First-principles data

zircon-type scandium(III) phosphate (I4$_{1}$/amd) was studied in DFT (r2SCAN), where its average volume per atom equals 10.5 A^3/atom. Experimentally, it has a volume of 10.50 Å³/atom (diffraction). Ti$_{3}$GeC$_{2}$ MAX phase was studied in DFT (r2SCAN), where its average volume per atom equals 12.3 A^3/atom. Sr$_{5}$Ge$_{2}$N$_{6}$ (C2/c) was studied in hybrid DFT (HSE06), where its average volume per atom equals 17.4 A^3/atom. MnGe2Se4 (R-3m) was studied in r2SCAN+rVV10, where its average volume per atom equals 21.8 A^3/atom. Within DFT (r2SCAN), Y$_{2}$Co$_{2}$NiB$_{6}$ (Cmmm) is found to have an average volume per atom of 10.4 A^3/atom. Within DFT (r2SCAN), NdHfSbO$_{6}$ (P312) is found to have an average volume per atom of 14.0 A^3/atom. NaMgP (P4/nmm) was studied in r2SCAN+rVV10, where its average volume per atom equals 21.1 A^3/atom. Within DFT (PBEsol), Ti$_{5}$Sn$_{4}$ (P6$_{3}$/mcm) is found to have an average volume per atom of 18.5 A^3/atom.